Calculated properties

Task: estimate the HSE06 hybrid DFT result for orthorhombic Hf$_2$TaAlC$_4$ (Pmmm).
Answer: mean atomic volume 11.5 Å³/atom

Q: What does DFT (PBEsol) give for CuAu-type In$_{0.5}$Ga$_{0.5}$P (1 + 1 superlattice)?
A: The mean atomic volume is 22.6 Å³/atom.

Task: estimate the optB88-vdW result for tetragonal IrPtGe$_4$ (P4/mmm).
Answer: mean atomic volume 18.6 Å³/atom

Task: estimate the PET-OMAD-S (machine-learned potential) result for HgAsAlSeTe3 (P1, #1).
Answer: mean atomic volume 29.9 Å³/atom

Task: estimate the HISS+SOC result for orthorhombic In$_2$Te (Cmcm) (+1% biaxial strain in the (100) plane).
Answer: mean atomic volume 31.1 Å³/atom

Task: estimate the DFT-LDA result for trigonal InAl$_3$P$_3$Sb (P3m1).
Answer: mean atomic volume 23.1 Å³/atom

Q: What does r2SCAN meta-GGA give for tetragonal BaInGa$_3$ (I-4m2) (+3% biaxial strain in the (001) plane)?
A: The mean atomic volume is 25.1 Å³/atom.

Q: What does DFT (PBEsol) give for orthorhombic Y$_2$HfTi$_3$Ir$_4$ (C222) (-0.8% uniaxial strain along [100])?
A: The mean atomic volume is 19.3 Å³/atom.

Task: estimate the r2SCAN meta-GGA result for tetragonal GaAl$_2$N$_3$ (I-4m2) (-1.5% uniaxial strain along [001]).
Answer: mean atomic volume 10.7 Å³/atom

Measurements on CaAl2O4 (P21/c) find a volume of 12.73 Å³/atom (diffraction).
Q: What does r2SCAN meta-GGA give for CaAl2O4 (P6322)?
A: The mean atomic volume is 13.3 Å³/atom.

Q: What does HSE03 give for orthorhombic YGe$_3$ (Cmcm) (+2% uniaxial strain along [010])?
A: The mean atomic volume is 20.8 Å³/atom.

Q: What does SOGGA11 give for Sc3Sb2S (Immm)?
A: The mean atomic volume is 23.4 Å³/atom.